Simulation summary

With vdW-DF, we obtain for MgCoO3 (R-3, #148) a calculated bandgap of 0.00 eV.

With SevenNet-l3i5 (machine-learned potential), we obtain for SrCO3 (P2_1/m, #11) (remark: without LO-TO splitting) a top zone-centre optical mode of 1422 cm^-1. Measurements on SrCO3 (Pnma) find a highest zone-centre phonon of 1546 cm⁻¹ (298 K, Raman spectroscopy).

With HSEsol, we obtain for the GaAl2P3(10-10) surface (P31m, #157) (thickness t = 5.8 Å) (remark: doubtful: it includes the strain energy of another functional's geometry) an E_surf of 0.97 J m-2.

Calculations on Nb3WCN3 (P3m1, #156) with r2SCAN meta-GGA yield a DOS within ~0.4 eV of E_F of 0.159 states/eV per atom.

With HSE06 hybrid DFT, we obtain for Nb substituting for Hf in AlB2-type HfB2 (P6/mmm) (1 in 8) a DOS within ~0.4 eV of E_F of 0.124 states/eV per atom.

With SCAN+rVV10, we obtain for MgAs2O6 (P-31m) (remark: doubtful: it includes the strain energy of another functional's geometry) an E_form of -1.89 eV per atom.

With HSE06 hybrid DFT, we obtain for WMoGe4 (Cmmm, #65) a calculated bandgap of 0.00 eV.

Calculations on Nb2Ti3C5 (C2/m, #12) with SCAN+rVV10 yield a DOS within ~0.4 eV of E_F of 0.270 states/eV per atom.

With r2SCAN+rVV10, we obtain for neutral Cl on the Br site (Cl(Br)) in Cs2RuCl2Br4 (I4/mmm, #139) (supercell of 36 atoms) a net μ_spin per cell of 8 μ_B and a highest spin magnetic moment among all atomic sites of 1.474 μ_B.

With SOGGA, we obtain for a thin (110)-oriented layer of CrMnIrSi (~8 Å thick, outermost Cr replaced by Ti) (remark: doubtful) a workfunction of 4.38 eV.

Calculations on a neutral Ga vacancy (site 1 of 3) in Sr2PtZn3Ga4 (P-4m2) (30-atom cell) with DFT-LDA yield a DOS within ~0.4 eV of E_F of 0.450 states/eV per atom.

With HISS, we obtain for Re3CdGe2 (P6/mmm) a calculated bandgap of 0.00 eV.

Calculations on Ni incorporated on the Fe sublattice (Ni(Fe)) in L12 Fe3Ge (1 out of 24) with r2SCAN meta-GGA yield a substitution energy E_sub of 0.05 eV.

Calculations on Tl2O2ClBr (Pmm2, #25) with SevenNet-0+D3(BJ) (machine-learned potential) yield a softest optical mode frequency at q = 0 (negative if unstable) of 23.19 cm^-1.

With HSE06+D3(BJ), we obtain for ZrSnS3Se (Cm) a calculated maximum bandgap in the neighbourhood of the Fermi energy of 0.731 eV and a calculated E_LUMO − E_HOMO of 0.731 eV.

Calculations on a neutral N self-interstitial (N(i)) in ZrTi2AgN (P4/mmm, #123) (30-atom host supercell, chemical potentials taken from the elemental phases) with HSE06 hybrid DFT (remark: doubtful: it includes the strain energy of another functional's geometry) yield an energy of formation of -2.70 eV.